Calculated properties

When unstrained LaMg (Pm-3m) is measured, the volume is 31.29 Å³/atom (diffraction). DFT (PBEsol) gives B2 LaMg in Pm-3m (+1% biaxial strain in the (110) plane) a volume per atom of 30.4 Å³/atom.

rVV10 predicts that ZrSn3Se8 in P-3m1 has a volume per atom of 26.8 Å³/atom.

Experiment gives MgS (Fm-3m) a volume of 17.61 Å³/atom (diffraction). SevenNet-0+D3(BJ) (machine-learned potential) gives MgS in P6_3mc a volume per atom of 22.2 Å³/atom.

As measured, VS (P63/mmc) has a volume of 14.21 Å³/atom (diffraction). PET-OMat-S (machine-learned potential) predicts that VS in Cmcm has a volume per atom of 13.3 Å³/atom.

DFT (r2SCAN) predicts that ordered Mg0.75Zn0.25Ge0.5Si0.5N2 in P1 has a volume per atom of 11.1 Å³/atom.

DFT (PBE) gives ordered Cd0.5Zn0.5S in P3m1 a volume per atom of 23.0 Å³/atom.

PET-OMat-S (machine-learned potential) gives FeCoB in Fmmm a volume per atom of 8.8 Å³/atom.

PBE+U predicts that AgMnInF6 in P321 has a volume per atom of 15.3 Å³/atom.

MACE-MPA-0 (machine-learned potential) gives ordered Ba0.5Sr0.5ZrO3 in Amm2 (started as Cm) a volume per atom of 15.1 Å³/atom.

DFT (PBEsol) predicts that ZnBiF6 in R-3 (+1.2% uniaxial strain along [0001]) has a volume per atom of 16.1 Å³/atom.

DFT (r2SCAN) predicts that ordered Rb0.5K0.5CdF3 in Fm-3m has a volume per atom of 17.2 Å³/atom.

PET-OMat-S (machine-learned potential) predicts that FeCo4Ni3 in P-4m2 has a volume per atom of 10.9 Å³/atom.